Computed values

marcasite-type OsP₂, +1.6% [010] uniaxial strain, lateral dimensions fixed by DFT-PBE → calculated lowest direct band-gap energy E_dir 1.068 eV
orthorhombic ZnSiN₂ in Pna2₁, #33, (001) plane strained biaxially by +1%, remaining dimensions unchanged by PBEsol+D3 → calculated lowest direct band-gap energy E_dir 3.719 eV
CHfSiO6 in P1 by GW (G0W0@PBE) → calculated lowest direct band-gap energy E_dir 7.315 eV
SnK₂Cl₆ in Fm3̄m, #225 by HSE06@PBE → calculated lowest direct band-gap energy E_dir 3.623 eV
Ga2TeSe in R3m, -0.75% biaxial strain in the (0001) plane by r2SCAN+D3(BJ) → calculated lowest direct band-gap energy E_dir 1.046 eV [experimental value: GaTe0.5Se0.5 (alloy, monoclinic, C2/m): band gap 1.8 eV (nanostructure, photoluminescence)]
GaAlAs2 in P3m1, -0.8% biaxial strain in the (0001) plane by DFT-PBE → calculated lowest direct band-gap energy E_dir 0.817 eV
SnPbBi₂O₆ in Pmm2, #25 by PBE0 → calculated lowest direct band-gap energy E_dir 2.753 eV
α-GeTe, P = 4.5 GPa by PBEsol0 → calculated lowest direct band-gap energy E_dir 1.073 eV
GeSi3 in R3m, -1% biaxial strain in the (0001) plane by DFT-PBEsol → calculated lowest direct band-gap energy E_dir 1.197 eV
SnCaO₂ in R3m, #160 by GW (G0W0@PBE) → calculated lowest direct band-gap energy E_dir 3.194 eV
Bi₆PbTe₁₀ in R3̄m, #166, (0001) plane strained biaxially by -2.25%, remaining dimensions unchanged by PBE+D3(BJ) → calculated lowest direct band-gap energy E_dir 0.332 eV
Ti₂ZnMgO₆ in Cm, #8 by DFT-PBE → calculated lowest direct band-gap energy E_dir 3.740 eV
Pb2SO5 in C2/m by revPBE → calculated lowest direct band-gap energy E_dir 3.293 eV
PtZrGe in F4̄3m, #216, P = 2 GPa by DFT (LDA) → calculated lowest direct band-gap energy E_dir 1.863 eV
NbLiO₃ in C2/m, #12 by DFT-PBEsol → calculated lowest direct band-gap energy E_dir 3.692 eV [experimental value: NbLiO3 (R3c): smallest direct gap 3.9 eV (single crystal, 298 K, direct transition)]
Nb₂TaAsO₁₀ in Pm, #6, ε_[010] = -3%, uniaxial by DFT-HSE06 → calculated lowest direct band-gap energy E_dir 2.263 eV
PbCa₂F₆ in P3̄m1, #164, (112̄0) plane strained biaxially by +1%, remaining dimensions unchanged by DFT-PBE → calculated lowest direct band-gap energy E_dir 5.029 eV
BiScO₂Se in I4mm, #107 by DFT-r2SCAN → calculated lowest direct band-gap energy E_dir 2.338 eV
AlGaS3 in R3c by HSE06@PBE → calculated lowest direct band-gap energy E_dir 2.386 eV
Al2PAs in P3m1 by r2SCAN+D3(BJ) → calculated lowest direct band-gap energy E_dir 2.447 eV
BiSbSe₃ in Cm, #8 by DFT (LDA) (remark: doubtful: the gap is so narrow that the bands may be crossed or inverted) → calculated lowest direct band-gap energy E_dir 0.161 eV
P₂S₅ in Fdd2, #43 by DFT-HSE06 → calculated lowest direct band-gap energy E_dir 2.585 eV
AlBaGeH in P3m1, #156, fixed SrAlGeH cell by DFT-PBE → calculated lowest direct band-gap energy E_dir 1.244 eV
ordered SnS₁.₅Se₀.₅ in P3m1, #156 by PBE0@PBE → calculated lowest direct band-gap energy E_dir 2.429 eV